According to r²SCAN+rVV10, SnBaO2 (P2_1/c, No. 14) has a theoretical density of 6.17 g cm⁻³, an energy relative to competing phases of 98 meV atom⁻¹ and an E_coh of 5.11 eV per atom.
According to DFT-r2SCAN, the (101) surface of Ruddlesden-Popper Sr3Mo2O7 (I4/mmm) has an electron work function of 1.6 eV.
At the r²SCAN+rVV10 level, AuK3Ge4 (Pmmn, No. 59) shows an atomic volume of 30 Å³ per atom. Measurements on it find a volume of 30.13 Å³/atom (diffraction).
According to r²SCAN+rVV10, In2SrAs2 (20-21) (P6_3/mmc, No. 194) has a surface energy σ of 0.8 J/m^2.
According to DFT-r2SCAN, Ba5Ru2O11 (C2/c, No. 15) has a theoretical density of 6.34 g cm⁻³, an energy relative to competing phases of -27 meV atom⁻¹ and an E_coh of 5.27 eV per atom.
At the DFT-r2SCAN level, Ni5P4O16 (P-1, No. 2) shows a net magnetic moment μ of 0.0 μ_B/atom.
At the rev-vdW-DF2 level, Zr3Te2 (I4/mmm, No. 139) shows a net magnetic moment μ of 0.0 μ_B/atom.
At the the study of a defect (r²SCAN, against HSE06's band edges, with one trapped carrier's self-interaction removed) level, a Mg atom occupying a Ge lattice site in pyrite-type GeN2 shows a ΔEf of the defect at midgap under optimal growth conditions for its formation of -0.23 eV.
According to DFT-r2SCAN, ZrPbO4 (213) (I4_1/a, No. 88) has a surface energy σ of 1.1 J/m^2.
According to r²SCAN+rVV10, ordered InAs0.5P0.5 (P-4m2, No. 115) has a bulk modulus K of 65 GPa.
At the DFT-r2SCAN level, ZnZr5Sb3 (P6_3/mcm, No. 193) shows a net magnetic moment μ of 0.0 μ_B/atom.
According to DFT-r2SCAN, In5Co2Hf4 (Pbam, No. 55) has a heat of formation of -0.3 eV per atom.
At the DFT-r2SCAN level, Ba3VO6 (Cmc21) (remark: the magnetic order is undecided) shows a largest local moment of 0.51 Bohr magnetons, a Js of 0.06 T and a min(E_non-FM) − EFM of 1 meV per magnetic atom.
According to r²SCANh, Mg16S15Cl (I-43m, No. 217) has a theoretical density of 2.06 g cm⁻³ and an energy relative to competing phases of 95 meV atom⁻¹.
At the DFT-r2SCAN level, GaMnV6 (221) (Pm-3, No. 200) shows a surface energy σ of 2.7 J/m^2.
According to DFT-r2SCAN, SnZn15Ge16As8P24 (1-21) (P1, No. 1) (remark: perhaps lowered by a distortion) has a surface energy σ of 0.8 J/m^2.